Ba$_2$InNbO$_6$ (space group P4/mmm), +0.5% biaxial strain in the (001) plane
functional: vdW-DF2
mean electron mass: 0.47 electron masses

ReO3-type WO$_3$
functional: PBEsol
volume: 13.7 Å³ per atom
measured: WO3 (P21/c): volume 13.24 Å³/atom (diffraction)

C (space group R$\bar{3}$)
functional: GW (G0W0@PBE)
calculated smallest direct gap: 6.019 eV
measured: C (Fd-3m): smallest direct gap 7.06 eV (extrapolated to 0 K, by spectroscopic ellipsometry, on type IIa diamond, or 7.14 eV by another analysis of the spectra)

2H-SiC (space group P6$_3$mc), +1.2% biaxial strain in the (10-10) plane
functional: AM05
remark: without LO-TO splitting
top optical phonon: 810 cm⁻¹
measured: unstrained SiC (3C (zinc blende), F-43m): highest zone-centre phonon 797.5 cm⁻¹ (292 K, FTIR reflectance)